Calculations on HfZr2CN2 in P3m1, #156 with PET-OMat-S (machine-learned potential) yield an enthalpy of formation of -1.57 eV/atom.
With HSE06@PBE, we obtain for BN in P-6m2, #187 a calculated lowest direct bandgap of 5.803 eV. As measured, BN (hexagonal (h-BN), P63/mmc) has a smallest direct gap of 6.45 eV (film, doped, 300 K, photocurrent excitation spectroscopy).
Calculations on CoTi in P-3m1, #164 with MACE-MPA-0 (machine-learned potential) yield an atomic volume of 13.7 A^3/atom.
With WC, we obtain for HfO2 in P42/nmc (-2% biaxial strain in the (110) plane) a calculated electronic band gap of 4.38 eV. As measured, unstrained HfO2 (phase not stated) has a band gap of 5.9 eV.
Calculations on Cu2InAlO4 in C2/m (+1% biaxial strain in the (001) plane) with DFT-PBEsol (remark: doubtful) yield a harmonic average of the effective mass of holes over crystal directions of 3.043 m0.
Calculations on Tl2Cu2SnS4 in Ibam, #72 with DFT-PBE yield an enthalpy of formation of -0.30 eV/atom.
Calculations on ordered Cs0.75Rb0.25Cl in Cmmm, #65 (+2% equibiaxial strain in (001)) with RPBE yield a calculated lowest direct bandgap of 5.049 eV.
Calculations on TiPt2Se4Te2 in C2/m with DFT-PBEsol yield an atomic volume of 23.7 A^3/atom.
Calculations on ordered In0.5Al0.5P0.25Sb0.75 in Pmm2, #25 with DFT-PBEsol yield a G_Hill of 26.55 GPa, a Hill Young's modulus E_H of 68.29 GPa, a ν_H of 0.286, a Vickers hardness predicted by an empirical model of 4.009 GPa and a longitudinal sound velocity v_l (polycrystalline) of 4.289 km s⁻¹.
With revTPSS, we obtain for HgZnS2 in R3m an atomic volume of 22.6 A^3/atom.
Calculations on ordered InSe0.5S0.5 in P-3m1, #164 (P3m1 ordered phase, 0% dissimilar pairs) with MACE-MPA-0+D3(BJ) (machine-learned potential) yield an atomic volume of 28.8 A^3/atom.
Calculations on LaPtSn in F-43m, #216 (with the lattice vectors of ThPtSn) with DFT (LDA) yield a calculated electronic band gap of 0.00 eV.
Calculations on Ti in P6/mmm (at 2 GPa) with AM05 yield an electronic DOS in a window of about ±0.2 eV centered on the Fermi energy of 0.965 states/eV per atom and an average band velocity magnitude at E_F of 2.277 10⁵ m/s.
With DFT-PBE, we obtain for ordered Mg0.5Cd0.5S0.5Se0.5 in P3m1, #156 a unit-cell parameter a of 4.210 angstrom, a lattice constant c of 6.868 angstrom, a D_calc of 3.903 g/cm3, an avg. NN distance r_NN of 2.553 angstrom, a smallest first-neighbour distance of cadmium of 2.570 angstrom and a distance from Cd to its farthest first-shell neighbor of 2.640 angstrom.
With DFT-PBE, we obtain for LuPb2AsO6 in P4/mmm, #123 an enthalpy of formation of -1.46 eV/atom.
Calculations on MgZn2O3 in Cmc2_1, #36 (-3% equibiaxial strain in (001)) with PET-MAD-S 1.6 (machine-learned potential) yield an atomic volume of 11.4 A^3/atom.
With DFT-r2SCAN, we obtain for spinel CoRh2O4 (+2% equibiaxial strain in (001)) a calculated lowest direct bandgap of 1.010 eV.
With EAM (force field), we obtain for Fe2CoNi in I4/mmm, #139 (remark: without LO-TO splitting) a highest optical phonon frequency at Γ of 297 cm^-1.
Calculations on ordered W0.25Mo0.75S0.75Se1.25 in P3m1, #156 (+1.5% equibiaxial strain in (0001)) with PBE+D3(BJ) yield a harmonic average of the effective mass of holes over crystal directions of 0.916 m0, an energy relative to the unstrained structure of 6.284 meV atom⁻¹ and a half-trace of the in-plane stress tensor (compression negative) of 3.563 GPa.
With DFT-PBEsol, we obtain for LuYAl2O6 in P4/mmm (at 6 GPa) a m_e* of 0.44 m0.
With DFT-HSE06, we obtain for BiGaO3 in I4/mcm, #140 (with the lattice vectors of BiAlO3) a calculated electronic band gap of 2.43 eV.
Calculations on CdZn5O6 in P3m1, #156 with DFT-PBE yield a calculated lowest direct bandgap of 0.217 eV.
With Tersoff (force field), we obtain for quartz (SiO2) in P3_221, #154 (+1.2% equibiaxial strain in (0001)) an energy relative to the unstrained structure of 1.290 meV atom⁻¹ and a half-trace of the in-plane stress tensor (compression negative) of 1.260 GPa.
Calculations on Mg3CdZn2S6 in Pm, #6 with DFT-r2SCAN yield an enthalpy of formation of -1.27 eV/atom.
With DFT-PBE, we obtain for MgZnSSe in P3m1 (remark: without LO-TO splitting) a highest optical phonon frequency at Γ of 333 cm^-1.
With DFT-PBEsol, we obtain for Ga2B2N3P in P3m1, #156 a unit-cell parameter a of 3.044 angstrom, a lattice constant c of 10.10 angstrom, a D_calc of 4.796 g/cm3 and an avg. NN distance r_NN of 1.712 angstrom.
With DFT-PBE, we obtain for Ga2TiO5 in C2/c, #15 (uniaxial strain ε = +1.6% along [010]) (remark: doubtful) a harmonic average of the effective mass of holes over crystal directions of 1.080 m0.
Calculations on Ga2S2Te in I4_1md, #109 with MACE-MPA-0+D3(BJ) (machine-learned potential) yield an atomic volume of 25.7 A^3/atom.
Calculations on trigonal Te in P3_121, #152 with DFT (LDA) yield a G_Hill of 24.57 GPa, a Hill Young's modulus E_H of 61.06 GPa, an elastic modulus C11 of 59.00 GPa, an elastic modulus C12 of 15.41 GPa, an elastic modulus C13 of 35.32 GPa and an elastic modulus C33 of 86.53 GPa. In experiments on Te (P3121), the shear modulus is 16 GPa (trigonal), the Young's modulus is 41.4 GPa, the C11 is 32.57 GPa (trigonal, single crystal, 298 K), the C12 is 8.45 GPa (single crystal), the C13 is 25.7 GPa (single crystal) and the C33 is 72.2 GPa (trigonal, adiabatic).
With DFT (LDA), we obtain for ScTaO4 in P-4m2, #115 an enthalpy of formation of -3.50 eV/atom.
With DFT-PBEsol, we obtain for RbNa5S6 in Amm2, #38 (+3% biaxial strain in (010), no Poisson relaxation) a calculated electronic band gap of 0.80 eV.
Calculations on a sheet of Al3TeSeS with DFT-PBEsol yield a calculated electronic band gap of 1.73 eV.